Relaxed structures from a DFT study of C on O's site in Ga2O3 (R-3c)

They can include metastable forms, forms that only their symmetry keeps from distorting, and reference structures, such as a clean host or a free molecule. Many lattices were held, and may come from another functional.

A supercell with the defect (1 C, 32 Ga and 47 O atoms, charge -1, net moment 1 μB), relaxed in r2SCAN:
80
Lattice="-4.9964 -8.6539 0 -9.9927 0 0 -4.9964 -2.8846 -8.9768" pbc="T T T"
Ga -14.996 -8.659 -8.683
Ga -10.004 -8.628 -8.694
Ga -12.498 -4.322 -8.678
Ga -7.476 -4.318 -8.675
O -14.005 -10.101 -7.864
O -9.036 -10.056 -7.94
O -11.748 -8.765 -7.875
O -14.239 -7.084 -7.86
O -9.233 -7.065 -7.857
O -6.516 -5.781 -7.864
O -14.237 -4.456 -7.851
O -9.219 -4.452 -7.865
O -11.691 -2.759 -7.914
O -6.723 -2.741 -7.856
O -16.722 -8.792 -7.827
O -11.508 -5.759 -7.85
Ga -12.5 -7.206 -7.028
Ga -7.494 -7.213 -7.02
Ga -9.99 -2.897 -7.026
Ga -4.975 -2.813 -6.991
Ga -17.459 -10.097 -6.402
Ga -12.519 -10.089 -6.444
Ga -14.996 -5.751 -6.433
Ga -9.985 -5.783 -6.441
O -15.682 -10.212 -5.614
O -10.831 -10.174 -5.61
O -13.257 -8.52 -5.615
O -8.257 -8.485 -5.61
O -15.97 -7.208 -5.605
O -10.974 -7.214 -5.614
O -13.252 -5.939 -5.612
O -8.26 -5.907 -5.606
O -5.838 -4.252 -5.611
O -10.689 -4.213 -5.608
C -13.46 -2.884 -5.613
O -8.475 -2.885 -5.61
Ga -10 -8.672 -4.788
Ga -14.98 -8.64 -4.779
Ga -12.465 -4.325 -4.816
Ga -7.524 -4.335 -4.776
Ga -12.489 -7.208 -4.2
Ga -7.503 -7.216 -4.193
Ga -4.978 -2.956 -4.23
Ga -9.99 -2.871 -4.194
O -6.512 -8.663 -3.372
O -11.512 -8.641 -3.358
O -14.227 -7.353 -3.363
O -9.241 -7.335 -3.359
O -11.728 -5.626 -3.392
O -9.009 -4.321 -3.358
O -6.722 -3.023 -3.364
O -9.221 -1.312 -3.355
O -4.246 -1.311 -3.371
O -6.755 -5.654 -3.344
O -4.039 -4.365 -3.283
O -11.688 -3.006 -3.305
Ga -10 -5.763 -2.537
Ga -5.008 -5.794 -2.527
Ga -7.476 -1.449 -2.545
Ga -2.506 -1.446 -2.542
Ga -9.993 -8.647 -1.952
Ga -12.506 -4.325 -1.962
Ga -14.982 -8.666 -1.946
Ga -7.491 -4.33 -1.948
O -5.768 -7.087 -1.151
O -13.244 -8.796 -1.127
O -8.25 -8.779 -1.126
O -10.76 -7.075 -1.128
O -13.46 -5.769 -1.122
O -8.484 -5.769 -1.121
O -10.758 -4.467 -1.116
O -5.766 -4.454 -1.095
O -8.251 -2.762 -1.119
O -3.253 -2.746 -1.118
O -10.971 -1.436 -1.106
O -5.974 -1.448 -1.137
Ga -12.507 -7.213 -0.281
Ga -7.491 -7.209 -0.296
Ga -9.994 -2.891 -0.292
Ga -4.99 -2.872 -0.298

A supercell with the defect (1 C, 64 Ga and 95 O atoms, charge -1, net moment 1 μB), relaxed in r2SCAN:
160
Lattice="9.9927 -5.7693 -4.4884 0 11.5386 -4.4884 9.9927 5.7693 4.4884" pbc="T T T"
O 8.262 5.916 -7.855
O 10.745 4.204 -7.847
Ga 10.013 5.852 -6.992
Ga 9.989 2.908 -6.427
Ga 7.458 7.221 -6.446
Ga 12.528 7.209 -6.403
O 9.005 1.444 -5.609
O 11.733 2.711 -5.606
O 9.146 4.402 -5.605
O 6.485 5.769 -5.611
C 11.524 5.769 -5.61
O 4.23 7.085 -5.605
O 9.146 7.136 -5.617
O 14.308 7.098 -5.615
O 6.714 8.799 -5.622
O 11.733 8.828 -5.615
Ga 9.993 0.01 -4.784
Ga 7.458 4.318 -4.775
Ga 12.528 4.33 -4.818
Ga 9.989 8.63 -4.794
Ga 4.988 8.664 -4.783
Ga 15.013 8.669 -4.781
Ga 9.973 -2.86 -4.219
Ga 7.485 1.438 -4.189
Ga 12.485 1.443 -4.193
Ga 10.013 5.687 -4.229
Ga 4.988 5.777 -4.195
Ga 15.003 5.778 -4.193
Ga 2.495 10.108 -4.182
Ga 7.502 10.094 -4.201
Ga 12.486 10.091 -4.2
Ga 17.507 10.11 -4.181
O 10.951 -4.282 -3.462
O 8.23 -2.994 -3.396
O 10.746 -1.303 -3.372
O 8.472 0 -3.366
O 13.471 0 -3.366
O 5.746 1.31 -3.361
O 10.746 1.303 -3.36
O 13.254 3.018 -3.384
O 5.967 4.329 -3.365
O 15.984 4.328 -3.363
O 3.253 5.644 -3.366
O 8.262 5.623 -3.366
O 0.757 7.342 -3.367
O 5.764 7.339 -3.368
O 10.745 7.335 -3.374
O 15.761 7.347 -3.358
O 18.469 8.65 -3.373
O 3.485 8.658 -3.363
O 8.477 8.658 -3.36
O 13.478 8.65 -3.37
O 5.768 9.961 -3.375
O 10.75 9.966 -3.366
O 15.757 9.969 -3.365
O 3.305 11.668 -3.424
O 8.258 11.667 -3.37
O 13.246 11.664 -3.367
O 10.974 12.977 -3.353
O 13.254 -3.018 -3.348
O 8.23 2.994 -3.336
O 10.951 4.282 -3.271
O 13.298 5.64 -3.308
Ga 7.514 7.198 -2.551
Ga 12.487 7.2 -2.551
Ga 7.485 -1.437 -2.544
Ga 12.485 -1.443 -2.539
Ga 4.991 2.882 -2.535
Ga 9.973 2.86 -2.513
Ga 14.987 2.891 -2.544
Ga 2.493 7.217 -2.533
Ga 17.495 7.214 -2.532
Ga 5.01 11.53 -2.539
Ga 9.993 11.532 -2.538
Ga 14.98 11.531 -2.538
Ga 2.502 4.33 -1.957
Ga 12.472 4.32 -1.958
Ga 17.485 4.327 -1.954
Ga 5.02 8.639 -1.952
Ga 9.997 8.648 -1.961
Ga 4.987 0.006 -1.946
Ga 9.993 -0.01 -1.948
Ga 14.991 0.002 -1.95
Ga 7.498 4.321 -1.945
Ga 14.98 8.644 -1.95
Ga 7.504 12.985 -1.945
Ga 12.486 12.984 -1.944
O 1.52 2.897 -1.153
O 4.011 -1.445 -1.135
O 9.005 -1.443 -1.123
O 14.016 -1.436 -1.118
O 6.732 -0.123 -1.126
O 11.733 -0.119 -1.122
O 16.73 -0.125 -1.12
O 4.228 1.584 -1.128
O 9.235 1.561 -1.112
O 14.23 1.571 -1.125
O 6.507 2.885 -1.115
O 11.513 2.872 -1.091
O 16.499 2.884 -1.129
O 4.238 4.198 -1.119
O 9.217 4.185 -1.086
O 14.221 4.185 -1.116
O 19.228 4.208 -1.132
O 1.741 5.888 -1.122
O 6.738 5.894 -1.124
O 11.733 5.9 -1.113
O 16.725 5.893 -1.118
O 4.024 7.205 -1.126
O 9.016 7.205 -1.125
O 14.004 7.214 -1.109
O 6.756 8.513 -1.122
O 11.734 8.522 -1.129
O 16.707 8.509 -1.111
O 4.316 10.21 -1.117
O 9.243 10.223 -1.124
O 14.223 10.223 -1.128
O 6.546 11.539 -1.122
O 11.512 11.539 -1.122
O 9.243 12.854 -1.12
O 6.756 14.565 -1.122
O 11.734 14.555 -1.116
Ga 2.479 1.449 -0.286
Ga 7.492 1.442 -0.29
Ga 12.494 1.439 -0.288
Ga 17.49 1.448 -0.3
Ga 4.998 5.767 -0.295
Ga 9.994 5.762 -0.297
Ga 14.98 5.763 -0.298
Ga 7.504 10.092 -0.299
Ga 12.486 10.093 -0.3
Ga 9.997 14.429 -0.284
Ga 4.994 2.879 0.3
Ga 9.999 2.883 0.309
Ga 14.983 2.887 0.291
Ga 7.498 7.21 0.29
Ga 12.49 7.21 0.289
Ga 9.993 11.545 0.294
O 5.991 1.441 1.119
O 15.959 1.44 1.12
O 8.257 2.752 1.131
O 13.249 2.751 1.131
O 5.756 4.456 1.123
O 10.751 4.457 1.13
O 15.739 4.46 1.117
O 8.475 5.769 1.122
O 13.47 5.769 1.122
O 5.756 7.083 1.121
O 10.751 7.082 1.115
O 8.257 8.786 1.113
O 13.249 8.788 1.113
O 10.974 10.1 1.108
O 8.258 11.411 1.126
Ga 9.999 8.656 1.936
Ga 7.498 4.329 1.954
Ga 12.49 4.329 1.955
Ga 9.994 5.777 2.541
O 9.217 7.353 3.33
O 9.016 4.334 3.369
O 11.733 5.639 3.357

A supercell with the defect (1 C, 32 Ga and 47 O atoms, charge -1, net moment 1 μB), relaxed in HSE06:
80
Lattice="-4.9859 -8.6358 0 -9.9717 0 0 -4.9859 -2.8786 -8.9693" pbc="T T T"
Ga -14.965 -8.642 -8.672
Ga -9.983 -8.607 -8.683
Ga -12.472 -4.313 -8.666
Ga -7.459 -4.309 -8.665
O -13.977 -10.08 -7.856
O -9.02 -10.033 -7.937
O -11.723 -8.744 -7.871
O -14.209 -7.072 -7.855
O -6.505 -5.769 -7.857
O -9.197 -4.441 -7.86
O -11.665 -2.757 -7.907
O -6.707 -2.738 -7.851
O -16.686 -8.772 -7.818
O -9.211 -7.051 -7.85
O -11.486 -5.747 -7.844
O -14.206 -4.446 -7.844
Ga -12.474 -7.191 -7.027
Ga -7.477 -7.197 -7.017
Ga -9.969 -2.893 -7.025
Ga -4.964 -2.803 -6.99
Ga -17.419 -10.073 -6.394
Ga -12.494 -10.068 -6.435
Ga -9.963 -5.773 -6.432
Ga -14.964 -5.737 -6.423
O -15.649 -10.189 -5.607
O -10.81 -10.149 -5.609
O -13.23 -8.504 -5.611
O -8.24 -8.469 -5.604
O -15.933 -7.192 -5.601
O -10.948 -7.201 -5.609
O -13.224 -5.927 -5.609
O -8.244 -5.893 -5.601
O -10.667 -4.207 -5.606
O -5.827 -4.248 -5.602
C -13.432 -2.879 -5.608
O -8.455 -2.879 -5.605
Ga -9.978 -8.657 -4.789
Ga -14.948 -8.62 -4.78
Ga -12.434 -4.319 -4.816
Ga -7.509 -4.327 -4.777
Ga -12.462 -7.195 -4.194
Ga -7.488 -7.202 -4.185
Ga -4.967 -2.955 -4.222
Ga -9.968 -2.863 -4.187
O -11.49 -8.623 -3.356
O -6.5 -8.645 -3.369
O -14.195 -7.337 -3.362
O -9.221 -7.317 -3.355
O -11.702 -5.617 -3.392
O -8.992 -4.312 -3.357
O -6.706 -3.015 -3.361
O -9.199 -1.311 -3.351
O -4.235 -1.309 -3.369
O -6.739 -5.645 -3.34
O -4.034 -4.359 -3.277
O -11.663 -2.997 -3.303
Ga -9.979 -5.75 -2.539
Ga -4.997 -5.784 -2.529
Ga -7.459 -1.446 -2.547
Ga -2.501 -1.443 -2.546
Ga -12.481 -4.316 -1.957
Ga -14.95 -8.651 -1.939
Ga -9.971 -8.628 -1.947
Ga -7.475 -4.322 -1.942
O -5.756 -7.075 -1.152
O -13.217 -8.776 -1.125
O -8.233 -8.758 -1.125
O -10.739 -7.062 -1.126
O -13.428 -5.757 -1.121
O -8.463 -5.758 -1.12
O -10.736 -4.456 -1.116
O -5.754 -4.442 -1.093
O -8.234 -2.76 -1.118
O -3.247 -2.742 -1.118
O -10.945 -1.435 -1.105
O -5.958 -1.444 -1.137
Ga -12.482 -7.199 -0.285
Ga -7.475 -7.194 -0.301
Ga -9.972 -2.886 -0.295
Ga -4.978 -2.864 -0.303

A supercell with the defect (1 C, 32 Ga and 47 O atoms, charge -1, net moment 1 μB), relaxed in PBEsol:
80
Lattice="-5.0039 -8.667 0 -10.0078 0 0 -5.0039 -2.889 -8.9679" pbc="T T T"
Ga -15.019 -8.674 -8.665
Ga -10.019 -8.64 -8.677
Ga -12.515 -4.329 -8.661
Ga -7.486 -4.325 -8.658
O -14.024 -10.118 -7.856
O -9.047 -10.069 -7.931
O -11.767 -8.78 -7.868
O -14.263 -7.094 -7.853
O -6.523 -5.791 -7.858
O -9.233 -4.461 -7.858
O -11.712 -2.763 -7.903
O -16.748 -8.808 -7.815
O -9.247 -7.074 -7.85
O -11.522 -5.77 -7.844
O -14.258 -4.467 -7.843
O -6.732 -2.744 -7.848
Ga -12.519 -7.217 -7.03
Ga -7.505 -7.224 -7.021
Ga -10.006 -2.903 -7.027
Ga -4.981 -2.819 -6.99
Ga -17.488 -10.112 -6.381
Ga -12.537 -10.105 -6.43
Ga -15.019 -5.76 -6.419
Ga -10 -5.793 -6.427
O -15.705 -10.23 -5.607
O -10.846 -10.193 -5.603
O -13.276 -8.532 -5.61
O -8.269 -8.494 -5.603
O -15.995 -7.219 -5.599
O -10.992 -7.226 -5.608
O -13.27 -5.953 -5.608
O -8.271 -5.918 -5.601
O -5.847 -4.258 -5.607
O -10.706 -4.219 -5.603
C -13.488 -2.889 -5.608
O -8.49 -2.889 -5.604
Ga -15.002 -8.652 -4.783
Ga -10.015 -8.685 -4.791
Ga -12.487 -4.331 -4.825
Ga -7.536 -4.342 -4.781
Ga -12.507 -7.219 -4.188
Ga -7.514 -7.227 -4.179
Ga -4.985 -2.96 -4.22
Ga -10.005 -2.874 -4.182
O -11.526 -8.654 -3.355
O -6.518 -8.675 -3.369
O -14.247 -7.366 -3.359
O -9.256 -7.346 -3.354
O -11.747 -5.631 -3.392
O -9.02 -4.327 -3.356
O -6.731 -3.029 -3.361
O -9.236 -1.312 -3.35
O -4.251 -1.309 -3.369
O -6.766 -5.66 -3.341
O -4.043 -4.374 -3.283
O -11.708 -3.011 -3.305
Ga -7.486 -1.452 -2.551
Ga -10.016 -5.771 -2.543
Ga -5.015 -5.803 -2.533
Ga -2.508 -1.448 -2.549
Ga -12.526 -4.333 -1.955
Ga -15.003 -8.68 -1.934
Ga -10.007 -8.658 -1.94
Ga -7.502 -4.337 -1.938
O -5.775 -7.097 -1.15
O -13.261 -8.812 -1.124
O -8.26 -8.795 -1.124
O -10.777 -7.085 -1.125
O -13.481 -5.778 -1.121
O -8.498 -5.778 -1.12
O -10.773 -4.477 -1.117
O -5.772 -4.463 -1.095
O -8.261 -2.766 -1.119
O -3.256 -2.749 -1.119
O -10.988 -1.439 -1.105
O -5.983 -1.45 -1.136
Ga -12.527 -7.224 -0.286
Ga -7.502 -7.22 -0.304
Ga -10.008 -2.898 -0.302
Ga -4.995 -2.876 -0.308
